Crystal	Space group	System	Theory	Remark	Result	measured
ordered GaAs0.6Sb0.4	R3m, #160	P = 6 GPa	GGA-PBE	-	change in volume -8.809 %	-
Cs2SiF6	Fm-3m	+1% uniaxial strain along [111]	GGA-PBEsol	without LO-TO splitting	top optical phonon 703 cm⁻¹	unstrained Cs2SiF6 (Fm-3m): highest zone-centre phonon 723 cm⁻¹ (powder, infrared absorption in Nujol mull)
LaYAlScO6	R3, #146	-	GGA-PBE	without LO-TO splitting	top optical phonon 594 cm⁻¹	-
CdSO4	F-43m, #216	P = 1.5 GPa	PBE0	-	calculated band gap 6.0 eV	-
L12-ordered Fe3Pt	-	-	GGA-PBE	-	lowest optical phonon at the zone centre (negative if imaginary) 127.8 cm⁻¹	-
γ′-Pt3Al	-	+0.8% equibiaxial strain in (001)	r²SCAN	-	density of states within about 0.2 eV of the Fermi level 0.659 states/eV per atom; mean Fermi velocity 3.959 10⁵ m/s; energy relative to the unstrained cell 2.055 meV/atom; mean in-plane stress, positive in tension 2.613 GPa	-
Mo2S3Se	P3m1	+2.4% uniaxial strain along [11-20]	GFN1-xTB (tight binding)	doubtful: it relaxed to a cell whose proportions differ from the given one's by over 8%	volume 19 Å³ per atom	-
Ca3AsSb	Pmm2	-1% biaxial strain in the (001) plane	GGA-PBE	-	lowest optical phonon at the zone centre (negative if imaginary) 67.17 cm⁻¹	-
In2AlP2As	P3m1, #156	-	GGA-PBEsol	-	lattice constant a 4.105 Å; lattice constant c 10.08 Å; density 4.442 g/cm³; mean distance to the nearest neighbour 2.473 Å	-
SrMg2N2	P4mm, #99	uniaxial [100] strain of -1%	SevenNet-l3i5 (machine-learned potential)	-	energy relative to the unstrained cell 0.739 meV/atom; uniaxial stress, positive in tension -1.415 GPa	-
MgZn2O3	P3m1, #156	uniaxial [1-100] strain of -3%	GGA-PBEsol	-	mean transverse strain 1.099 %	-
MoW2	Fmmm, #69	lattice fixed to that of TaW2	GGA-PBEsol	-	mean distance to the nearest neighbour 2.755 Å; mean distance from the Mo site to its 8 nearest neighbours 2.762 Å	-
TiSi3O8	C2, #5	-	GGA-PBEsol	doubtful	lattice constant a 7.308 Å; lattice constant c 7.344 Å	-
cubic SrTiO3	-	uniaxial [111] strain of -0.8%	GGA-PBEsol	-	lattice constant a 3.891 Å; density 5.174 g/cm³; mean distance to the nearest neighbour 2.105 Å; shortest distance from O to its first shell of neighbours 1.945 Å; longest distance from O to its first shell of neighbours 1.945 Å; mean transverse strain 0.200 %	unstrained SrTiO3 (Pm-3m): density 5.13 g/cm³ (synthetic); unstrained SrTiO3 (cubic perovskite, Pm-3m): a = 3.905 Å (bulk)
In3Al2BN6	P31m, #157	-	PBE0@PBE	-	calculated smallest direct gap 2.484 eV	-
SnSiS2Se2	P2/m	-	PBE+D3(BJ)	without LO-TO splitting	top optical phonon 424 cm⁻¹	-
cubic BaZrO3	Pm-3m, #221	-0.75% equibiaxial strain in (001)	PBE0	-	calculated smallest direct gap 5.709 eV	unstrained BaZrO3 (cubic perovskite, Pm-3m): smallest direct gap 4.86 eV (UV-visible transmittance)
ordered Sn0.5Si0.25Ge0.25S2	Pmmm, #47	-	GGA-PBEsol	-	density 3.926 g/cm³; mean distance to the nearest neighbour 2.396 Å; lattice constant a 3.592 Å; lattice constant b 8.271 Å; lattice constant c 8.465 Å; mean distance from the S site to its first shell of neighbours 2.461 Å	-
Ti2TaVGe2Si6	C2	-3% uniaxial strain along [010]	GGA-PBEsol	-	lattice constant a 8.588 Å; lattice constant b 7.985 Å; lattice constant c 4.777 Å; density 6.503 g/cm³; mean distance to the nearest neighbour 2.527 Å; shortest distance from Si to its first shell of neighbours 2.496 Å	-
Li2PdGa	F-43m	-	vdW-DF2	-	lowest optical phonon at the zone centre (negative if imaginary) 109.7 cm⁻¹	-
ZrWMo2N4	P2/m	at 3 GPa	GGA-PBEsol	-	density of states within about 0.2 eV of the Fermi level 0.436 states/eV per atom	-
LaNaOS	P4/nmm, #129	-	DFT-LDA	-	calculated smallest direct gap 3.072 eV	-
VWO5	I4mm, #107	P = 6 GPa	GGA-PBE	-	density of states at the Fermi level 0.303 states/eV per atom; spin polarisation near the Fermi level 4.59 %	-
wurtzite ZnS	P6_3mc, #186	-3.6% equibiaxial strain in (11-20)	GGA-PBE	-	lowest optical phonon at the zone centre (negative if imaginary) 59.46 cm⁻¹; mean electronic relative permittivity 5.873; long-wavelength refractive index (mean over directions) 2.423	unstrained ZnS (sphalerite, F-43m): refractive index 2.368 (visible); unstrained ZnS (zincblende, F-43m): electronic permittivity 5.35
IrAgCu	P3m1	-	PET-OMat-S (machine-learned potential)	-	energy of formation 0.2 eV per atom	-
Zr6BSnSi	P-6	-	GGA-PBEsol	-	lattice constant a 7.439 Å; lattice constant c 3.609 Å; density 6.768 g/cm³; mean distance to the nearest neighbour 2.693 Å	-
ScBiTi2O6	R3, #146	-	GGA-PBEsol	-	density of states within about 0.2 eV of the Fermi level 0.468 states/eV per atom; spin polarisation near the Fermi level 71.92 %; largest spin moment on one atom 0.746 μB	-
Hf2TiMoSi2	P2_1/m, #11	-1.2% equibiaxial strain in (010)	GGA-PBE	-	density of states within about 0.4 eV of the Fermi level 0.581 states/eV per atom; spin polarisation near the Fermi level -10.59 %; largest spin moment on one atom 0.329 μB; energy relative to the unstrained cell 3.991 meV/atom; mean in-plane stress, positive in tension -3.050 GPa	-
NiAg	R-3m, #166	-	GGA-PBEsol	-	mean Fermi velocity 3.161 10⁵ m/s; largest spin moment on one atom 0.244 μB	-
rocksalt AlN	-	-	GGA-PBE	-	volume 8 Å³ per atom	AlN (P63mc): volume 10.43 Å³/atom (diffraction)
CdAl2Te4	Fd-3m	-	revPBE	-	calculated band gap 0.7 eV	-
CrCoB8	C2/m, #12	-	r²SCAN+rVV10	-	density of states within about 0.2 eV of the Fermi level 0.312 states/eV per atom	-